* La2NiZnO6 (R-3), -1.5% uniaxial strain along [0001]: PBEsol (remark: doubtful) relative permittivity εr (electronic contribution, averaged over directions) 10.11, direction-averaged n(0) 3.179
* L21 Rh₂CuSn, +3.6% biaxial (001) strain at constant perpendicular cell length: MACE-MPA-0 (machine-learned potential) lowest ω_opt(Γ) (< 0 if imaginary) 130.0 cm⁻¹
* NbMoN₂ (P3̄m1), at a pressure of 15 GPa: PET-OMAD-S (machine-learned potential) cell volume per atom 9.8 Å³/atom
* Si₂GeO₆ (C222), (001) in-plane biaxial strain of -0.8%: rigid-ion Morse (force field) E_strained − E_unstrained 0.781 meV atom⁻¹, average in-plane stress (tensile positive) -1.055 GPa
* Pd₂ScHg (Fm3̄m), at the lattice parameters of Pd₂AuHg: LDA lowest ω_opt(Γ) (< 0 if imaginary) 122.9 cm⁻¹
* Ba2ZrSnO6 (P4/mmm), -3% uniaxial strain along [001]: HSE06@PBE calculated lowest direct bandgap 4.658 eV [lab value: unstrained BaZr0.5Sn0.5O3 (alloy, Pm-3m): band gap 4.2 eV (UV-vis diffuse reflectance at room temperature)]
* HfNbTi2Si4 (Pmmm): r2SCAN calculated band gap 0.00 eV
* HfO2 (P42/nmc), +1.6% biaxial strain in the (001) plane: PBE0@PBE calculated band gap 7.01 eV [lab value: unstrained HfO2 (phase not stated): band gap 5.9 eV]
* 2H-LiNbS₂ (P6₃/mmc), at a pressure of 4 GPa: PBE cell volume per atom 15.2 Å³/atom [lab value: LiNbS2 (P63/mmc) at ambient pressure: volume 15.49 Å³/atom (diffraction)]
* Cu₂CdSnO₄ (C2/m), (001) in-plane biaxial strain of -1.5%: MACE-MPA-0 (machine-learned potential) E_strained − E_unstrained 4.143 meV atom⁻¹, average in-plane stress (tensile positive) -3.012 GPa
* GaSc4N5 (I4/m): PBEsol B0 211 GPa
* cubic Laves phase CaAl₂: r2SCAN ν_VRH 0.192, longitudinal sound velocity vl (polycrystalline) 7.075 km/s, transverse acoustic velocity vT in polycrystalline form 4.367 km/s, Debye temperature derived from elastic moduli 518.1 K
* Hf2Cd (I4/mmm): PET-OMat-S (machine-learned potential) cell volume per atom 22.1 Å³/atom
* InGaO₃ (R32), +1% biaxial (0001) strain at constant perpendicular cell length: PBEsol electron band mass 0.17 mₑ
* Bi₃Se₂S (P3̄m1): PBE+D3 (remark: doubtful) DOS within ~0.2 eV of EF 0.479 states/eV per atom
* NiCuAl (P3m1): PBEsol density of states at the Fermi level 0.496 states/eV per atom, mean magnitude of the group velocity on the Fermi surface 5.246 10⁵ m/s
* Ga3PNSb (P3m1): PBE (remark: doubtful: it includes the strain energy of another functional's geometry) formation enthalpy 0.03 eV per atom
* HfSSe (P3̄m1): optB88-vdW C33 39.27 GPa, C44 10.29 GPa
* ilmenite-type manganese metastannate (R3̄): r2SCAN cell volume per atom 12.1 Å³/atom [lab value: volume 12.02 Å³/atom (diffraction)]
* WVS₃Se (P3m1): PBE+D3(BJ) formation enthalpy -0.90 eV per atom
* FePb2TaO6 (Fm-3m), on the lattice of ScPb2TaO6: r2SCAN maximum local spin moment 4.153 Bohr magnetons [lab value: unstrained FePb2TaO6 (alloy, R3m): ordered moment 3.08 μB (for Fe, 10 K, neutron powder diffraction)]
* CsAu₃O₂ (P3̄m1), (101̄0) in-plane biaxial strain of -2.25%: vdW-DF-cx (remark: doubtful: it relaxed to a cell whose proportions differ from the given one's by over 8%) electron band mass 0.64 mₑ
* Ca₂FeMoBi₄ (P4̄m2): PBEsol net spin moment 0.30 μB/atom
* Li₄NCl (R3̄m): PBEsol (remark: doubtful) orientationally averaged effective hole mass (harmonic average) 0.967 mₑ
* Co₂Ni₂PtSi₃ (Pm): RPBE formation enthalpy -0.25 eV per atom
* Nb₂Mo₄Co₇ (R3m): PW91 net spin moment 0.11 μB/atom
* α-Ti (P63/mmc): PBE DOS within ~0.2 eV of EF 1.084 states/eV per atom, Hill-averaged shear modulus GH 45.56 GPa, Hill Young's modulus EH 120.4 GPa, C11 172.8 GPa, C12 85.26 GPa, C13 76.12 GPa [lab value: shear modulus 44 GPa (alpha, hcp, commercially pure), Young's modulus 105 GPa (293 K), C11 162.4 GPa (single crystal, 300 K), C12 92 GPa (hcp), C13 69 GPa (hcp alpha, single crystal, ultrasonic)]
* SnSi₂ (I4/mmm): optB88-vdW (remark: doubtful: it relaxed to a cell whose proportions differ from the given one's by over 8%) DOS within ~0.2 eV of EF 0.457 states/eV per atom, mean magnitude of the group velocity on the Fermi surface 10.15 10⁵ m/s, total-energy difference E − E_I41/amd 65.10 meV atom⁻¹
* ordered MoS₀.₂₅Se₁.₇₅ (P3m1), (0001) in-plane biaxial strain of +1%: r2SCAN+D3(BJ) cell volume per atom 20.4 Å³/atom
* Ti₃NbSi₄ (Pmmm): r2SCAN DOS within ~0.2 eV of EF 0.545 states/eV per atom
* CSi₂ (C2/m): PBE DOS within ~0.2 eV of EF 0.194 states/eV per atom
* SnGeBi₄Se₈ (C2/m): RPBE (remark: doubtful: it includes the strain energy of another functional's geometry) formation enthalpy -0.29 eV per atom